Simulation summary

double perovskite Ba$_{2}$ScSbO$_{6}$ / HSE06 / calculated band gap: 5.3 eV [measured: band gap = 4.2 eV (powder, diffuse reflectance)]
Ca$_{2}$RuH$_{6}$ (Fm-3m) / r2SCAN / volume: 10 Å³ per atom
PbTa$_{2}$O$_{6}$ (P4/m) / HSE06 / volume: 14 Å³ per atom
LuPtSi (P-6m2), wavelength: 633, thickness: 10 / PBEsol / redness a*: -4 / yellowness b*: 16 / chroma C*: 16 / share of sunlight that a flat surface absorbs: 43 % / transmittance of daylight through a film 10 nm thick: 32 % / width of the hyperbolic range of photon energy: 0.00 eV